First-principles data

Al2AsSb in P-4m2, +1% biaxial strain in the (001) plane by DFT (PBE) → lowest optical phonon at the zone centre (negative if imaginary) 79.61 cm⁻¹
CaPbTi2O6 in P4/mmm, no. 123, at the lattice parameters of CaPbHf2O6 by DFT (PBEsol) → mean distance to the nearest neighbour 2.193 Å, mean distance from the Ti site to its 6 nearest neighbours 2.042 Å
KAg2AsO4 in I-42m, no. 121, uniaxial [110] strain of -1.5% by DFT (PBE) → mean transverse strain 0.724 %
InAlP2 in R3m, no. 160, uniaxial [11-20] strain of +2.4% by HSE03 → computed smallest direct gap 1.953 eV; vs experimental value: In0.5Al0.5P (zincblende random alloy, F-43m): smallest direct gap 2.6 eV (film, low-temperature optical absorption)
Hg2SSe in P3m1, no. 156 by Stillinger-Weber (force field) → volume 26.6 Å³/atom
BiAlO3 in I4/mcm, on the lattice of YAlO3 by DFT (PBE) → mean distance to the nearest neighbour 1.985 Å, mean distance from the Bi site to its 8 nearest neighbours 2.526 Å
CrTiCN in P4/mmm, -1% uniaxial strain along [100] by PET-OMat-S (machine-learned potential) (remark: not the ground state) → volume 9.5 Å³/atom
Mo2S3Se in P3m1, no. 156, pressurized to 1.5 GPa by PBE+D3(BJ) → volume 17.4 Å³/atom
TaSnSe4, sheet by PET-MAD-S 1.6 (machine-learned potential) (remark: without LO-TO splitting) → top optical phonon 228 cm-1
MnS2 in Pnnm, -1.5% uniaxial strain along [100] by r2SCAN meta-GGA → computed band gap 0.00 eV; vs experimental value: unstrained MnS2 (Pa-3): band gap 2.0 eV (approximate value quoted from Zhou et al.)
Co3Fe5 in Cmm2, no. 35, pressurized to 12 GPa by DFT (PBEsol) → net moment 2.01 μB/atom
In2GaAl3N6 in P31m, no. 157, uniaxial [0001] strain of +2.4% by HSE06@PBE → computed smallest direct gap 2.314 eV